First-principles data

Calculations on BiTiRuO6 (space group P312) (temperature: 300) with Boltzmann equation in PBEsol (remark: without scattering by spins) yield an average lattice thermal conductivity at 300 K from the Boltzmann transport equation (PBEsol) of 3.26 W/mK, a lowest directional κL at 300 K from the PBEsol phonon Boltzmann transport equation of 2.73 W/mK and a max/min anisotropy ratio of κ_lat at 300 K from Boltzmann transport calculations using the PBEsol functional of 1.29.

Calculations on Gd2Cl3 (gadolinium sesquichloride) (space group C2/m, no. 12) (temperature: 300) with Boltzmann equation in PBEsol (remark: without scattering by spins) yield an average lattice thermal conductivity at 300 K from the Boltzmann transport equation (PBEsol) of 2.95 W/mK, a lowest directional κL at 300 K from the PBEsol phonon Boltzmann transport equation of 1.23 W/mK and a max/min anisotropy ratio of κ_lat at 300 K from Boltzmann transport calculations using the PBEsol functional of 3.90.

Calculations on MgSb2O6 (magnesium antimonate) (space group P4_2/mnm, no. 136) (temperature: 300, grain: 50) with Boltzmann equation in PBEsol yield an average lattice thermal conductivity at 300 K from the Boltzmann transport equation (PBEsol) of 24.82 W/mK, a lowest directional κL at 300 K from the PBEsol phonon Boltzmann transport equation of 23.25 W/mK, a max/min anisotropy ratio of κ_lat at 300 K from Boltzmann transport calculations using the PBEsol functional of 1.20, a mean frequency-normalised phonon broadening at 300 K from Boltzmann transport with the PBEsol functional of 0.83 %, a κC/(κP + κC) at T = 300 K (PBEsol phonon BTE) of 1.24 % and a mean phonon thermal conductivity κph at 300 K and 50 nm grain size from the Boltzmann transport equation with PBEsol force constants of 9.35 W/mK.

With Boltzmann equation in PBEsol, we obtain for the silver gallium aluminum sulfide Ag2GaAlS4 (space group I-4, no. 82) (temperature: 300) an average lattice thermal conductivity at 300 K from the Boltzmann transport equation (PBEsol) of 1.05 W/mK, a lowest directional κL at 300 K from the PBEsol phonon Boltzmann transport equation of 0.88 W/mK, a max/min anisotropy ratio of κ_lat at 300 K from Boltzmann transport calculations using the PBEsol functional of 1.28, a mean frequency-normalised phonon broadening at 300 K from Boltzmann transport with the PBEsol functional of 3.65 % and a κC/(κP + κC) at T = 300 K (PBEsol phonon BTE) of 10.77 %.

With Boltzmann equation in PBEsol, we obtain for wolframite-type magnesium tungstate (space group P2/c, no. 13) (temperature: 300, grain: 20) an average lattice thermal conductivity at 300 K from the Boltzmann transport equation (PBEsol) of 6.94 W/mK, a lowest directional κL at 300 K from the PBEsol phonon Boltzmann transport equation of 4.90 W/mK, a max/min anisotropy ratio of κ_lat at 300 K from Boltzmann transport calculations using the PBEsol functional of 1.96, a mean frequency-normalised phonon broadening at 300 K from Boltzmann transport with the PBEsol functional of 1.70 %, a κC/(κP + κC) at T = 300 K (PBEsol phonon BTE) of 5.00 % and a mean phonon thermal conductivity κph at 300 K and 20 nm grain size from the Boltzmann transport equation with PBEsol force constants of 3.36 W/mK.

Calculations on Zn2BeO3 (space group Imm2) (temperature: 300) with Boltzmann equation in PBEsol yield an average lattice thermal conductivity at 300 K from the Boltzmann transport equation (PBEsol) of 22.40 W/mK, a lowest directional κL at 300 K from the PBEsol phonon Boltzmann transport equation of 21.13 W/mK, a max/min anisotropy ratio of κ_lat at 300 K from Boltzmann transport calculations using the PBEsol functional of 1.16, a mean frequency-normalised phonon broadening at 300 K from Boltzmann transport with the PBEsol functional of 0.98 % and a κC/(κP + κC) at T = 300 K (PBEsol phonon BTE) of 0.82 %.

Calculations on the zinc beryllium sulfide Zn3BeS4 (space group R3m, no. 160) (temperature: 300) with Boltzmann equation in PBEsol yield an average lattice thermal conductivity at 300 K from the Boltzmann transport equation (PBEsol) of 21.45 W/mK, a lowest directional κL at 300 K from the PBEsol phonon Boltzmann transport equation of 19.58 W/mK, a max/min anisotropy ratio of κ_lat at 300 K from Boltzmann transport calculations using the PBEsol functional of 1.14, a mean frequency-normalised phonon broadening at 300 K from Boltzmann transport with the PBEsol functional of 0.93 % and a κC/(κP + κC) at T = 300 K (PBEsol phonon BTE) of 1.91 %.

Calculations on CdInPS (space group R3m, no. 160) (temperature: 300) with Boltzmann equation in PBEsol yield an average lattice thermal conductivity at 300 K from the Boltzmann transport equation (PBEsol) of 18.20 W/mK, a lowest directional κL at 300 K from the PBEsol phonon Boltzmann transport equation of 17.32 W/mK, a max/min anisotropy ratio of κ_lat at 300 K from Boltzmann transport calculations using the PBEsol functional of 1.08, a mean frequency-normalised phonon broadening at 300 K from Boltzmann transport with the PBEsol functional of 0.64 % and a κC/(κP + κC) at T = 300 K (PBEsol phonon BTE) of 0.38 %.

Calculations on B3 beryllium selenide (temperature: 300) with Boltzmann equation in PBEsol yield an average lattice thermal conductivity at 300 K from the Boltzmann transport equation (PBEsol) of 110.18 W/mK, a lowest directional κL at 300 K from the PBEsol phonon Boltzmann transport equation of 110.18 W/mK, a max/min anisotropy ratio of κ_lat at 300 K from Boltzmann transport calculations using the PBEsol functional of 1.00, a mean frequency-normalised phonon broadening at 300 K from Boltzmann transport with the PBEsol functional of 0.15 % and a κC/(κP + κC) at T = 300 K (PBEsol phonon BTE) of 0.33 %.

With Boltzmann equation in PBEsol, we obtain for spinel CdRh2O4 (temperature: 300) an average lattice thermal conductivity at 300 K from the Boltzmann transport equation (PBEsol) of 22.04 W/mK, a lowest directional κL at 300 K from the PBEsol phonon Boltzmann transport equation of 22.04 W/mK, a max/min anisotropy ratio of κ_lat at 300 K from Boltzmann transport calculations using the PBEsol functional of 1.00, a mean frequency-normalised phonon broadening at 300 K from Boltzmann transport with the PBEsol functional of 0.51 % and a κC/(κP + κC) at T = 300 K (PBEsol phonon BTE) of 1.78 %.

With Boltzmann equation in PBEsol, we obtain for the zinc beryllium selenide ZnBe3Se4 (space group P-43m, no. 215) (temperature: 300) an average lattice thermal conductivity at 300 K from the Boltzmann transport equation (PBEsol) of 29.21 W/mK, a lowest directional κL at 300 K from the PBEsol phonon Boltzmann transport equation of 29.21 W/mK, a max/min anisotropy ratio of κ_lat at 300 K from Boltzmann transport calculations using the PBEsol functional of 1.00, a mean frequency-normalised phonon broadening at 300 K from Boltzmann transport with the PBEsol functional of 0.42 % and a κC/(κP + κC) at T = 300 K (PBEsol phonon BTE) of 0.73 %.

Calculations on chalcopyrite copper gallium sulfide (temperature: 300) with Boltzmann equation in PBEsol yield an average lattice thermal conductivity at 300 K from the Boltzmann transport equation (PBEsol) of 14.94 W/mK, a lowest directional κL at 300 K from the PBEsol phonon Boltzmann transport equation of 14.56 W/mK, a max/min anisotropy ratio of κ_lat at 300 K from Boltzmann transport calculations using the PBEsol functional of 1.08, a mean frequency-normalised phonon broadening at 300 K from Boltzmann transport with the PBEsol functional of 1.88 % and a κC/(κP + κC) at T = 300 K (PBEsol phonon BTE) of 1.13 %. Experiment gives it a thermal conductivity of 9.3 W/(m K) (295 K).

With Boltzmann equation in PBEsol, we obtain for the yttrium chromium boride YCrB4 (space group Pbam, no. 55) (temperature: 300) (remark: without scattering by spins) an average lattice thermal conductivity at 300 K from the Boltzmann transport equation (PBEsol) of 57.01 W/mK, a lowest directional κL at 300 K from the PBEsol phonon Boltzmann transport equation of 53.88 W/mK and a max/min anisotropy ratio of κ_lat at 300 K from Boltzmann transport calculations using the PBEsol functional of 1.10.

Calculations on ZnGeAsP (space group I2_12_12_1, no. 24) (temperature: 300) with Boltzmann equation in PBEsol yield an average lattice thermal conductivity at 300 K from the Boltzmann transport equation (PBEsol) of 20.21 W/mK, a lowest directional κL at 300 K from the PBEsol phonon Boltzmann transport equation of 19.43 W/mK, a max/min anisotropy ratio of κ_lat at 300 K from Boltzmann transport calculations using the PBEsol functional of 1.10, a mean frequency-normalised phonon broadening at 300 K from Boltzmann transport with the PBEsol functional of 0.80 % and a κC/(κP + κC) at T = 300 K (PBEsol phonon BTE) of 1.00 %.

With Boltzmann equation in PBEsol, we obtain for Ag2In2Te3Se (space group C2, no. 5) (temperature: 300) (remark: without scattering by electrons) an average lattice thermal conductivity at 300 K from the Boltzmann transport equation (PBEsol) of 1.92 W/mK, a lowest directional κL at 300 K from the PBEsol phonon Boltzmann transport equation of 1.79 W/mK and a max/min anisotropy ratio of κ_lat at 300 K from Boltzmann transport calculations using the PBEsol functional of 1.11.

With Boltzmann equation in PBEsol, we obtain for chalcopyrite silver gallium telluride (temperature: 300) an average lattice thermal conductivity at 300 K from the Boltzmann transport equation (PBEsol) of 2.47 W/mK, a lowest directional κL at 300 K from the PBEsol phonon Boltzmann transport equation of 2.47 W/mK, a max/min anisotropy ratio of κ_lat at 300 K from Boltzmann transport calculations using the PBEsol functional of 1.01, a mean frequency-normalised phonon broadening at 300 K from Boltzmann transport with the PBEsol functional of 2.61 % and a κC/(κP + κC) at T = 300 K (PBEsol phonon BTE) of 3.45 %. Experimentally, it has a thermal conductivity of 1 W/(m K) (chalcopyrite, 300 K).

With Boltzmann equation in PBEsol, we obtain for intermetallic CaMg2Bi2 (space group P-3m1, no. 164) (temperature: 300) an average lattice thermal conductivity at 300 K from the Boltzmann transport equation (PBEsol) of 3.95 W/mK, a lowest directional κL at 300 K from the PBEsol phonon Boltzmann transport equation of 3.84 W/mK, a max/min anisotropy ratio of κ_lat at 300 K from Boltzmann transport calculations using the PBEsol functional of 1.09, a mean frequency-normalised phonon broadening at 300 K from Boltzmann transport with the PBEsol functional of 1.71 % and a κC/(κP + κC) at T = 300 K (PBEsol phonon BTE) of 1.50 %. Experimentally, it has a thermal conductivity of 2.9 W/(m K) (polycrystal, 302 K, less the electrons' part).

Calculations on Hf3GeO8 (space group I-42m, no. 121) (temperature: 300) with Boltzmann equation in PBEsol yield an average lattice thermal conductivity at 300 K from the Boltzmann transport equation (PBEsol) of 3.30 W/mK, a lowest directional κL at 300 K from the PBEsol phonon Boltzmann transport equation of 2.69 W/mK, a max/min anisotropy ratio of κ_lat at 300 K from Boltzmann transport calculations using the PBEsol functional of 1.34, a mean frequency-normalised phonon broadening at 300 K from Boltzmann transport with the PBEsol functional of 2.90 % and a κC/(κP + κC) at T = 300 K (PBEsol phonon BTE) of 13.05 %.

Calculations on ordered MgSe0.5S0.5 (space group P-4m2, no. 115) (temperature: 300) with Boltzmann equation in PBEsol yield an average lattice thermal conductivity at 300 K from the Boltzmann transport equation (PBEsol) of 14.93 W/mK, a lowest directional κL at 300 K from the PBEsol phonon Boltzmann transport equation of 12.67 W/mK, a max/min anisotropy ratio of κ_lat at 300 K from Boltzmann transport calculations using the PBEsol functional of 1.27, a mean frequency-normalised phonon broadening at 300 K from Boltzmann transport with the PBEsol functional of 0.90 % and a κC/(κP + κC) at T = 300 K (PBEsol phonon BTE) of 0.52 %.

Calculations on pyrite-type magnesium peroxide (temperature: 300) with Boltzmann equation in PBEsol yield an average lattice thermal conductivity at 300 K from the Boltzmann transport equation (PBEsol) of 35.27 W/mK, a lowest directional κL at 300 K from the PBEsol phonon Boltzmann transport equation of 35.27 W/mK, a max/min anisotropy ratio of κ_lat at 300 K from Boltzmann transport calculations using the PBEsol functional of 1.00, a mean frequency-normalised phonon broadening at 300 K from Boltzmann transport with the PBEsol functional of 0.91 % and a κC/(κP + κC) at T = 300 K (PBEsol phonon BTE) of 2.51 %.

With Boltzmann equation in PBEsol, we obtain for monoclinic gallium oxide (temperature: 300) an average lattice thermal conductivity at 300 K from the Boltzmann transport equation (PBEsol) of 16.24 W/mK, a lowest directional κL at 300 K from the PBEsol phonon Boltzmann transport equation of 12.36 W/mK, a max/min anisotropy ratio of κ_lat at 300 K from Boltzmann transport calculations using the PBEsol functional of 1.69, a mean frequency-normalised phonon broadening at 300 K from Boltzmann transport with the PBEsol functional of 1.38 % and a κC/(κP + κC) at T = 300 K (PBEsol phonon BTE) of 1.89 %. Measurements on it find a thermal conductivity of 21 W/(m K) (β).

With Boltzmann equation in PBEsol, we obtain for BaSe3 (barium triselenide) (space group P-42_1m, no. 113) (temperature: 300) an average lattice thermal conductivity at 300 K from the Boltzmann transport equation (PBEsol) of 1.12 W/mK, a lowest directional κL at 300 K from the PBEsol phonon Boltzmann transport equation of 1.12 W/mK, a max/min anisotropy ratio of κ_lat at 300 K from Boltzmann transport calculations using the PBEsol functional of 1.01, a mean frequency-normalised phonon broadening at 300 K from Boltzmann transport with the PBEsol functional of 3.26 % and a κC/(κP + κC) at T = 300 K (PBEsol phonon BTE) of 8.83 %. In experiments on it, the thermal conductivity is 1.07 W/(m K) (polycrystal, 295 K, total thermal conductivity of a semiconductor).

Calculations on Bi3GaS6 (space group Cmc21) (temperature: 300) with Boltzmann equation in PBEsol yield an average lattice thermal conductivity at 300 K from the Boltzmann transport equation (PBEsol) of 0.86 W/mK, a lowest directional κL at 300 K from the PBEsol phonon Boltzmann transport equation of 0.67 W/mK, a max/min anisotropy ratio of κ_lat at 300 K from Boltzmann transport calculations using the PBEsol functional of 1.54, a mean frequency-normalised phonon broadening at 300 K from Boltzmann transport with the PBEsol functional of 4.46 % and a κC/(κP + κC) at T = 300 K (PBEsol phonon BTE) of 27.13 %.

With Boltzmann equation in PBEsol, we obtain for chalcopyrite zinc silicon arsenide (temperature: 300) an average lattice thermal conductivity at 300 K from the Boltzmann transport equation (PBEsol) of 19.20 W/mK, a lowest directional κL at 300 K from the PBEsol phonon Boltzmann transport equation of 17.53 W/mK, a max/min anisotropy ratio of κ_lat at 300 K from Boltzmann transport calculations using the PBEsol functional of 1.14, a mean frequency-normalised phonon broadening at 300 K from Boltzmann transport with the PBEsol functional of 0.52 % and a κC/(κP + κC) at T = 300 K (PBEsol phonon BTE) of 0.83 %. When it is measured, the thermal conductivity is 14 W/(m K) (298 K).